First-principles data

Formula	Space group	Functional	Result	observed
TiCd$_{2}$PbO$_{6}$(0001) slab	R3, rhombohedral	r2SCAN+rVV10	semilocal ionization energy 6.19 eV; semi-local DFT electron affinity (EA) 4.67 eV	-
Mg2HfTa6O11	P-3m1	HSE06 with spin-orbit coupling	calculated E$_{gap}$ 0.3 eV	-
melilite-type ZnCa$_{2}$Ge$_{2}$O$_{7}$	-	DFT (r2SCAN)	mean atomic volume 14 Å³/atom	volume 13.66 Å³/atom (diffraction)
MoPoO$_{6}$	R$\bar{3}$, rhombohedral	r2SCAN+U	mean atomic volume 13 Å³/atom	-